First-principles data

r2SCAN run on Si2CN4 (Aea2, orthorhombic), Ge substituting for C (GeC), sublattice concentration 1/4 finished: theoretical widest DOS gap near the Fermi level E_F = 3.113 eV, theoretical electronic gap between occupied and empty levels = 3.113 eV
HLE17 run on GaAl2N3 (P31m), neutral Al vacancy (site 2 of 2), 36-atom cell finished: theoretical widest DOS gap near the Fermi level E_F = 1.974 eV, theoretical electronic gap between occupied and empty levels = 0.314 eV [expt.: GaAl2N3 (alloy, P63mc): band gap = 4.87 eV (film, optical transmittance and reflectance)]
HSE06 run on NaAg2AsO4 (I-42m), Bi substituting for As, 1 in 4 finished: theoretical widest DOS gap near the Fermi level E_F = 1.637 eV, theoretical electronic gap between occupied and empty levels = 1.637 eV
r2SCAN run on MgGeAs2 (I-42d) finished: theoretical widest DOS gap near the Fermi level E_F = 1.216 eV, theoretical electronic gap between occupied and empty levels = 1.216 eV
optB88-vdW run on ordered In0.125Al0.875P0.125As0.875 (Cm, monoclinic), neutral P-on-As antisite (PAs) (site 4 of 5), cell size N_atoms = 32 finished: theoretical widest DOS gap near the Fermi level E_F = 1.567 eV, theoretical electronic gap between occupied and empty levels = 1.567 eV
mBEEF run on chalcopyrite zinc tin arsenide, Zr substituting for Zn (ZrZn), sublattice concentration 1/8 finished: theoretical widest DOS gap near the Fermi level E_F = 0.398 eV, theoretical electronic gap between occupied and empty levels = 0.000 eV [expt.: undoped ZnSnAs2 (I-42d): band gap = 0.75 eV]
HSE06 run on LaTl2P2S7 (C2/m), neutral P vacancy (next to 4 S), 24-atom cell (remark: doubtful) finished: theoretical widest DOS gap near the Fermi level E_F = 1.074 eV, total magnetization of the cell = 0.000 Bohr magnetons, maximum local spin moment = 0.000 Bohr magnetons
mBJ run on BeAg2SnS4 (I-4, tetragonal) finished: theoretical widest DOS gap near the Fermi level E_F = 1.820 eV, theoretical electronic gap between occupied and empty levels = 1.820 eV
B3LYP run on double perovskite MgLa2GeO6, neutral Mg-on-La antisite (MgLa), cell size N_atoms = 30 finished: theoretical widest DOS gap near the Fermi level E_F = 5.410 eV, total magnetization of the cell = 1 Bohr magnetons, maximum local spin moment = 0.121 Bohr magnetons
HSE06 run on La2S3 (lanthanum(III) sulfide) (C2/m, monoclinic), Bi substituting for S (BiS) (site 2 of 2), Bi doping level: 16.7% finished: theoretical widest DOS gap near the Fermi level E_F = 0.737 eV, theoretical electronic gap between occupied and empty levels = 0.737 eV, total magnetization of the cell = 1 Bohr magnetons, maximum local spin moment = 0.556 Bohr magnetons [expt.: undoped La2S3 (phase not stated): band gap = 2.91 eV]
PBEsol run on Rb2ZrF6 (rubidium hexafluorozirconate) (P-3m1, trigonal) finished: theoretical widest DOS gap near the Fermi level E_F = 6.990 eV, theoretical electronic gap between occupied and empty levels = 6.990 eV
DD-r2SCANH run on Ag2ZnSiTe4 (I-42m, tetragonal) finished: theoretical widest DOS gap near the Fermi level E_F = 0.989 eV, theoretical electronic gap between occupied and empty levels = 0.989 eV
PBEsol run on terlinguaite (Hg2OCl) (remark: doubtful: it relaxed to a cell whose proportions differ from the given one's by over 8%) finished: theoretical widest DOS gap near the Fermi level E_F = 1.751 eV, theoretical electronic gap between occupied and empty levels = 1.751 eV
M08-HX run on ordered CuGa0.5Al0.5O2 (Pmma, orthorhombic), neutral Ga-on-Cu antisite (GaCu) (site 2 of 2), cell size N_atoms = 32 finished: theoretical widest DOS gap near the Fermi level E_F = 3.533 eV, theoretical electronic gap between occupied and empty levels = 3.533 eV [expt.: undoped CuGa0.5Al0.5O2 (alloy, R-3m): band gap = 2.84 eV (optical absorption)]
HSE06 run on Cd3SSe2 (P3m1, trigonal), Ga substituting for Cd (GaCd) (site 3 of 6), sublattice concentration 1/18 finished: theoretical widest DOS gap near the Fermi level E_F = 1.097 eV, theoretical electronic gap between occupied and empty levels = 0.000 eV
mBEEF run on Ba2BiNbO6 (C2/c, monoclinic), Zr substituting for Bi (ZrBi), sublattice concentration 1/4 finished: theoretical widest DOS gap near the Fermi level E_F = 2.009 eV, theoretical electronic gap between occupied and empty levels = 0.132 eV [expt.: Ba2BiNbO6 (double perovskite, R-3): band gap = 2.8 eV (film, 300 K, UV-vis-NIR absorption)]
SCAN run on ferroelectric LN (R3c, rhombohedral) finished: theoretical widest DOS gap near the Fermi level E_F = 3.981 eV, theoretical electronic gap between occupied and empty levels = 3.981 eV [expt.: optical gap = 3.78 eV (ferroelectric, direct, optical absorption)]
HSE06 run on Rb2GeAs2 (Ibam, orthorhombic), Sb substituting for As (SbAs), sublattice concentration 1/12 finished: theoretical widest DOS gap near the Fermi level E_F = 1.524 eV, theoretical electronic gap between occupied and empty levels = 1.524 eV
HSE06 run on InGaAl3N5 (Cm), neutral Al vacancy (site 2 of 3), 30-atom cell finished: theoretical widest DOS gap near the Fermi level E_F = 1.211 eV, theoretical electronic gap between occupied and empty levels = 0.773 eV, total magnetization of the cell = 3 Bohr magnetons, maximum local spin moment = 0.592 Bohr magnetons
DD-RSH-CAM run on AgVF6 (C2/m) finished: theoretical widest DOS gap near the Fermi level E_F = 3.646 eV, theoretical electronic gap between occupied and empty levels = 3.646 eV
WC run on MgHgZn2Te4 (I-4) finished: theoretical widest DOS gap near the Fermi level E_F = 0.947 eV, theoretical electronic gap between occupied and empty levels = 0.947 eV
r2SCAN+rVV10 run on Cu2MnSiSe4 (I-42m, tetragonal) finished: theoretical widest DOS gap near the Fermi level E_F = 0.870 eV, theoretical electronic gap between occupied and empty levels = 0.870 eV
SCAN+rVV10 run on Sc2GaAl3N6 (P4mm, tetragonal) finished: theoretical widest DOS gap near the Fermi level E_F = 1.115 eV, theoretical electronic gap between occupied and empty levels = 1.115 eV
HSE06 run on chalcopyrite silver aluminum disulfide, Na substituting for Al (NaAl), sublattice concentration 1/8 finished: theoretical widest DOS gap near the Fermi level E_F = 2.217 eV, theoretical electronic gap between occupied and empty levels = 0.386 eV, total magnetization of the cell = 2 Bohr magnetons, maximum local spin moment = 0.231 Bohr magnetons [expt.: undoped AgAlS2 (chalcopyrite, I-42d): band gap = 3.13 eV]